Computed values

Task: estimate the SevenNet-l3i5 (machine-learned potential) result for La3Cu4Sn4 in I-43m.
Answer: ΔE_f -0.50 eV per atom

Task: estimate the MEAM (force field) result for Co4Pd in I4/mmm (+1.5% biaxial strain in the (100) plane).
Answer: strain energy E_s 6.250 meV/atom and mean in-plane stress (negative in compression) 5.541 GPa

Q: What does r2SCAN+rVV10 give for HfNi4Cd in F-43m?
A: The ΔE_f is -0.35 eV per atom.

Task: estimate the hybrid DFT (HSE06) result for YCuTe2 in C2/m.
Answer: density 6.016 g/cm^3, average nearest-neighbor distance 2.736 Å, cell length a 15.71 Å, lattice parameter b 4.333 Å, lattice parameter c 7.477 Å and conventional-cell β 117.8 °

Q: What does DFT (PBEsol) give for CrV2MoO6 in R3 (-2.4% biaxial strain in the (0001) plane, other dimensions held)?
A: The N(E) within ~0.2 eV of E_F is 0.523 states/eV per atom, the spin polarisation near the Fermi level is -7.20 %, the largest atomic spin magnetic moment is 1.816 Bohr magnetons and the mean in-plane stress (negative in compression) is -12.52 GPa.

Q: What does hybrid DFT (HSE06) give for Mn2Fe2Pd3 in Imm2 (+6.75% shear strain between [100] and [010])?
A: The magnetic moment is 2.05 μ_B/atom.

Task: estimate the DFT (PBEsol) result for InAl3Sb3As in P3m1 (+1% biaxial strain in the (11-20) plane).
Answer: strain energy E_s 1.743 meV/atom and mean in-plane stress (negative in compression) 1.002 GPa

Q: What does HSE06+D3(BJ) give for Cu2RhCl6 in R-3?
A: The magnetic moment is 0.11 μ_B/atom.

Q: What does rev-vdW-DF2 give for W2MoSe3STe2 in P1 (P1 order with 46% unlike pairs)?
A: The calculated bandgap energy is 0.76 eV.

Task: estimate the DFT (PBEsol) result for Ag2GeS3 in Cc (+3% biaxial strain in the (001) plane).
Answer: average volume per atom 22.2 Å³ per atom
As measured, unstrained Ag2GeS3 (Cmc21) has a volume of 22.06 Å³/atom (diffraction).

Q: What does DFT (PBEsol) give for Cu8In2SnPbSb4 in Cmmm (remark: doubtful: it relaxed to a cell whose proportions differ from the given one's by over 8%; without LO-TO splitting)?
A: The highest phonon wavenumber at q = 0 (without LO–TO splitting) is 190 cm^-1.

Q: What does PET-OMAD-S (machine-learned potential) give for CdSnSTe in P2/m?
A: The B_0 is 54 GPa.

Q: What does hybrid DFT (HSE06) give for Cs2LiAlH6 in Fm-3m?
A: The density is 3.394 g/cm^3, the average nearest-neighbor distance is 2.102 Å, the cell length a is 8.427 Å and the mean Cs-site bond distance (CN = 12) is 2.995 Å.

Q: What does r2SCAN+rVV10 give for Ge3H12AlN in R3m (remark: doubtful)?
A: The electron effective mass m* is 1.21 m0.

Task: estimate the rVV10 result for TaWZr2S8 in P3m1.
Answer: average volume per atom 21.1 Å³ per atom

Task: estimate the MACE-MPA-0 (machine-learned potential) result for MnCo2Zn3 in Cmmm (+1% biaxial strain in the (001) plane).
Answer: strain energy E_s 0.730 meV/atom and mean in-plane stress (negative in compression) 0.852 GPa

Task: estimate the PBEsol+SOC result for C15 ZrMn2.
Answer: N(E) within ~0.2 eV of E_F 1.096 states/eV per atom and maximum absolute site-resolved orbital moment m_orb 0.008 Bohr magnetons

Q: What does MS0 give for Cr3AlN2 in P63/mmc?
A: The magnetic moment is 1.18 μ_B/atom.

Task: estimate the r2SCAN+D3(BJ) result for GaBi5 in C2/c (at 6 GPa).
Answer: N(E) within ~0.4 eV of E_F 0.484 states/eV per atom

Q: What does r2SCAN+D3(BJ) give for Cd5ZnS3Se3 in P3m1?
A: The calculated direct band gap is 1.192 eV.

Q: What does hybrid DFT (HSE06) give for Cs3TaO4 in Imm2?
A: The cell length a is 6.679 Å, the lattice parameter b is 9.175 Å, the lattice parameter c is 7.087 Å, the density is 4.922 g/cm^3 and the average nearest-neighbor distance is 2.217 Å.

Task: estimate the DFT (LDA) result for 8H-ZnS in P63mc.
Answer: reciprocal of the direction-averaged inverse hole effective mass 0.380 m0
Measurements on ZnS (wurtzite, P63mc) find a hole mass of 0.6 m_e.

Task: estimate the DFT (PBEsol) result for In3Te in Imm2.
Answer: average volume per atom 28.0 Å³ per atom

Q: What does LAK give for Lu2Hf2O7 in C2/m?
A: The electron effective mass m* is 0.45 m0.

Q: What does Stillinger-Weber (force field) give for Cd3SSe2 in P3m1 (+3.6% uniaxial strain along [0001])?
A: The average volume per atom is 27.3 Å³ per atom.

Q: What does MACE-MPA-0 (machine-learned potential) give for Pb4CdS5 in I4/mmm?
A: The C44 is 10.63 GPa, the VRH Poisson's ratio is 0.282, the longitudinal wave velocity of the polycrystalline aggregate is 3.108 km/s, the speed of sound (shear waves, polycrystal) is 1.712 km/s and the θ_D^el is 191.1 K.

Task: estimate the r2SCAN+D3(BJ) result for Hf2Zr2S5Se3 in Pm.
Answer: d_min(S–first shell) 2.531 Å and longest S bond length in the first coordination shell 2.570 Å

Q: What does PET-OMat-S (machine-learned potential) give for NbMoRuCo in F-43m (remark: without LO-TO splitting)?
A: The highest phonon wavenumber at q = 0 (without LO–TO splitting) is 200 cm^-1.

Q: What does DFT (r2SCAN) give for TiCoIrCu in P4222?
A: The density is 11.43 g/cm^3, the average nearest-neighbor distance is 2.546 Å, the cell length a is 5.933 Å, the lattice parameter c is 5.983 Å and the mean Cu-site bond distance (CN = 8) is 2.566 Å.

Task: estimate the optB88-vdW result for Ge7C in Pm.
Answer: N(E) within ~0.2 eV of E_F 0.095 states/eV per atom

Task: estimate the TASK result for Ge4SSe2Te in Pm (+1.5% shear strain between [010] and [100]).
Answer: calculated bandgap energy 0.86 eV

Task: estimate the PET-OMat-S (machine-learned potential) result for TaZnPd6 in P-6m2 (remark: without LO-TO splitting).
Answer: highest phonon wavenumber at q = 0 (without LO–TO splitting) 219 cm^-1